PdNiZnIn (F4̄3m, No. 216) was studied in DFT-HSE06, where its near-Fermi-level density of states (DOS, window half-width ≈ 0.2 eV) equals 0.337 states/eV per atom and its Fermi-surface average of vF equals 10.34 10⁵ m/s.

Within OFR2, SnGe₂ (Imma, No. 74) (remark: doubtful: it includes the strain energy of another functional's geometry) is found to have a ΔEf of 0.05 eV per atom.

MgIn₂SeSTe₂ (P1, No. 1) was studied in PBE0-1/3, where its Voigt–Reuss–Hill shear modulus equals 15.11 GPa, its Hill Young's modulus EH equals 38.45 GPa, its ω_max(Γ) of the simulation cell equals 320.2 cm⁻¹, its enthalpy of mixing ΔH_mix from the C2 end members MgIn₂Se₂Te₂ and MgIn₂S₂Te₂ equals 0.223 meV atom⁻¹, its Poisson's ratio (Voigt–Reuss–Hill average) equals 0.272 and its longitudinal sound velocity vl (polycrystalline) equals 3.216 km s⁻¹.

Within r2SCAN+SOC, the (101̄0) surface plane of ScPdP (P6̄2m, No. 189) (17.0 Å film) is found to have a near-Fermi-level density of states (DOS, window half-width ≈ 0.2 eV) of 0.427 states/eV per atom.

Within r2SCAN+D3(BJ), AsSCl (P3m1) is found to have a bulk modulus B0 of 32 GPa.

A neutral sodium self-interstitial in KNaTeBr₆ (P312, No. 149) (27-atom cell) was studied in DFT-HSE06, where its calculated widest DOS gap near the Fermi level EF equals 2.471 eV, its calculated energy gap between occupied and unoccupied states equals 0.000 eV, its net spin magnetisation per cell equals 0.999 Bohr magnetons and its highest spin moment of any atom equals 0.183 Bohr magnetons.

Within HISS, the (10-10) surface of HfNiAuAl (P-3m1) (7.3 Å film) is found to have a calculated bandgap energy of 0.00 eV.

Within DFT-r2SCAN, the (110) surface plane of Sc₃Ir₂Zn (P4/mmm, No. 123) (9.0 Å film) is found to have a work function Φ of 3.94 eV.

Within SevenNet-l3i5 (machine-learned potential), KHg4Bi3 (P4/mmm) is found to have a ΔEf of -0.08 eV per atom.

ordered In₀.₃₇₅Ga₀.₆₂₅Se₀.₅S₀.₅ (Pm, No. 6) was studied in rVV10 (remark: without LO-TO splitting), where its highest optical phonon frequency at Γ equals 318 cm⁻¹.

A neutral carbon antisite on the aluminum site in Zr₃W₃Al₂C₄ (P3̄m1, No. 164) (48-atom cell, from the pure elements) was studied in r2SCAN+rVV10, where its formation energy equals 4.14 eV.

The (110) surface plane of TaMnFeSn (F4̄3m, No. 216) (8.6 Å film) was studied in r2SCAN+rVV10, where its work function Φ equals 4.62 eV.

YInO3 (Pnma) was studied in DFT-r2SCAN, where its calculated bandgap energy equals 3.43 eV. When YInO3 (P63cm) is measured, the band gap is 3.8 eV (powder, diffuse reflectance edge).

Within SevenNet-0 (machine-learned potential), a neutral platinum self-interstitial in Y₂Pt₄CuGe₃ (P4̄m2, No. 115) (30-atom cell, from the pure elements) (remark: doubtful: it relaxed to a cell whose proportions differ from the given one's by over 8%) is found to have a formation energy of 1.04 eV.

Within PET-OMAD-S (machine-learned potential), Nb₃Mo₅ (Im3̄m, No. 229) is found to have a bulk modulus B0 of 217 GPa.

TiRuAgAl (I-4m2) was studied in PET-OMAD-S (machine-learned potential), where its Voigt–Reuss–Hill shear modulus equals 46.02 GPa, its Hill Young's modulus EH equals 126.0 GPa, its stiffness matrix element C11 equals 207.3 GPa, its stiffness matrix element C12 equals 175.2 GPa, its stiffness matrix element C13 equals 106.9 GPa and its stiffness matrix element C33 equals 252.2 GPa.

Within DFT-r2SCAN, the (101) surface of ScTi2Ga4 (I4/mmm) (4.2 Å film) is found to have a near-Fermi-level density of states (DOS, window half-width ≈ 0.2 eV) of 1.498 states/eV per atom.

Within DFT-r2SCAN, a substitutional cadmium impurity at the magnesium site (14-fold site) in Mg₄Zn₃ (P6/mmm, No. 191) (1 in 24) is found to have an a-axis length of 5.144 Å, a unit-cell parameter c of 5.567 Å, a mean dopant–neighbour distance over the 14 closest atoms of 3.070 Å and a relative change in mean atomic volume of -0.190 %.

Within r2SCAN+rVV10, a substitutional aluminum impurity at the vanadium site in TiVO₄ (Pca2₁, No. 29) (1 in 8) is found to have a net spin magnetisation per cell of 6 Bohr magnetons and a highest spin moment of any atom of 0.800 Bohr magnetons.

AgTeCl₂F₄ (I4/mmm, No. 139) was studied in PET-MAD-S 1.6 (machine-learned potential), where its ΔEf equals -1.43 eV per atom.

The (101̄0) surface plane of VCu₂ (P6/mmm, No. 191) (10.7 Å film) was studied in DFT-r2SCAN, where its surface energy σ equals 2.62 J m-2.

Within vdW-DF-C09, LaYP₂ (R3̄m, No. 166) is found to have a near-Fermi-level density of states (DOS, window half-width ≈ 0.2 eV) of 0.113 states/eV per atom.

Within HSEsol, the (110) surface plane of TiTa₂NbC₄ (P4mm, No. 99) (11.0 Å film) (remark: doubtful: it includes the strain energy of another functional's geometry) is found to have a surface energy σ of 1.95 J m-2.

pilsenite (Bi4Te3) (R-3m) was studied in DFT-PBEsol, where its atomic volume equals 33.7 Å3/atom. Experimentally, it has a volume of 34.22 Å³/atom (diffraction).